Computed values

RaMoF6 in R-3m by revM06 → magnetic moment 0.25 μB/atom
CrOs3Al2 in Cmmm by SOGGA11 → magnetic moment 0.00 μB/atom
Fe3PtNi4 in C2/m, -3% equibiaxial strain in (010) by DFT-HSE06 → magnetic moment 1.58 μB/atom
Fe2Co3Ge in P-3m1 by DFT-r2SCAN → magnetic moment 1.81 μB/atom
IrCo3 in Imm2 by DFT-HSE06 → magnetic moment 1.71 μB/atom
MnFeCo3Ni3 in Amm2 by rMS-RPBEl → magnetic moment 1.59 μB/atom
NbCoNi2Al4 in P4/mmm by LAK → magnetic moment 0.23 μB/atom
CoB2PbO6 in R-3 by LDA+U → magnetic moment 0.30 μB/atom
Ca4AgTiN2 in Amm2, lattice parameters set to Ca4AgSnN2 values by DFT-PBEsol → magnetic moment 0.38 μB/atom
HfCoPdIn in P42/mmc by DFT-r2SCAN (remark: doubtful) → magnetic moment 0.36 μB/atom
Mn3Pd4In in I4/mmm by mBEEF (remark: not the ground state) → magnetic moment 1.72 μB/atom
MnPt2Co3 in C2/m, under uniaxial strain of +0.75% in the [010] direction by DFT-r2SCAN → magnetic moment 1.76 μB/atom
CsVCl3 in P6_3/mmc, +1% equibiaxial strain in (0001) by DFT-r2SCAN (remark: doubtful: the run may have ended in a false, metastable or unconverged electronic or spin state) → magnetic moment 0.45 μB/atom
USbBi in P4/nmm, +1.2% equibiaxial strain in (001) by DFT-r2SCAN (remark: doubtful: the cell isn't fully relaxed) → magnetic moment 0.00 μB/atom
TaW4CrN6 in P-6m2 by DFT-r2SCAN → magnetic moment 0.28 μB/atom
UCuAs2 in P4/nmm, +0.5% equibiaxial strain in (001) by DFT-PBEsol → magnetic moment 0.52 μB/atom [experimental value: unstrained UCuAs2 (P4/nmm): saturation moment per atom = 0.3175 μB (single crystal, magnetisation)]